Benchmark for β-AgI (P63mc)

Formation energy: calculated: optB88-vdW -0.201 eV/atom; vdW-DF-cx -0.137 eV/atom; r²SCAN-L -0.281 eV/atom; PBE -0.369 eV/atom; B3LYP -0.471 eV/atom; r²SCAN+rVV10, corrected for spin-orbit coupling -0.232 eV/atom; LDA -0.15 eV/atom; PBE0 -0.433 eV/atom; r²SCAN+D4 -0.277 eV/atom; rev-vdW-DF2 -0.183 eV/atom; r²SCAN -0.308 eV/atom; vdW-DF2 -0.315 eV/atom; PW91 -0.425 eV/atom; HSE06 -0.423 eV/atom | expt.: -14.91 kcal/mol, or -0.3233 eV/atom (formation enthalpy, iodargyrite, 298 K); -14.9 kcal/mol, or -0.323 eV/atom (formation enthalpy, hexagonal)
Lattice constant c: calculated: MS2 7.517 Å; r²SCANh 7.601 Å; HSE06 7.644 Å; HSEsol 7.489 Å; r²SCAN-L 7.633 Å; r²SCAN 7.596 Å; B3LYP 7.826 Å; PBEsol 7.449 Å; BEEF-vdW 7.826 Å; vdW-DF2 7.952 Å; PBE0 7.637 Å; LDA 7.331 Å; r²SCAN+D3 7.55 Å; PBE 7.662 Å | expt.: 7.49 Å (hexagonal, X-ray diffraction); 7.51 Å (wurtzite)
Debye temperature: calculated: MACE-MPA-0+D3(BJ) (machine-learned potential) 89.33 K; GFN1-xTB (tight binding) 134.3 K; LDA 100.6 K; PBEsol 109.3 K; r²SCAN+rVV10 88 K | expt.: 116 K (β, single crystal)
C44: calculated: PBE+D3 3.7 GPa; LDA 4.4 GPa; optB86b-vdW 3.7 GPa; vdW-DF-cx 3.8 GPa; HSE06 4.9 GPa; r²SCAN+D4 3.8 GPa; LAK 4.7 GPa; MACE-MPA-0+D3(BJ) (machine-learned potential) 3.39 GPa; BEEF-vdW 3.9 GPa; r²SCAN 4.1 GPa; GFN1-xTB (tight binding) 7.94 GPa; BLYP 5.3 GPa; PBE0 4.9 GPa; RPBE 5.1 GPa | expt.: 3.73 GPa (295 K); 3.7 GPa (wurtzite, 298 K)
Shear modulus: calculated: PBE 6.12 GPa; r²SCAN+D3 4.31 GPa; LDA 5.37 GPa; OFR2 4.72 GPa; B3LYP 6.31 GPa; r²SCAN 4.94 GPa; BLYP 6.17 GPa; HSEsol 6.25 GPa; HSE06 5.69 GPa; vdW-DF-cx 4.55 GPa; rev-vdW-DF2 4.42 GPa; PBEsol 6.38 GPa; PBE0 5.67 GPa; revTPSS 4.83 GPa | expt.: 4.39 GPa (wurtzite, 298 K, Hill average of measured single-crystal constants, ultrasonic pulse); 4.4 GPa (β)
Electronic dielectric constant: calculated: r²SCAN 4.59; r²SCAN+rVV10 and r²SCAN 4.67; PBE 5.049; r²SCAN+rVV10 with independent particles and HSE06's gap 4.59; HSE06 4.38; r²SCAN+rVV10 shifted to the HSE06 gap 4.59; r²SCAN and r²SCAN+rVV10 4.67 | expt.: 4.2 (β (wurtzite))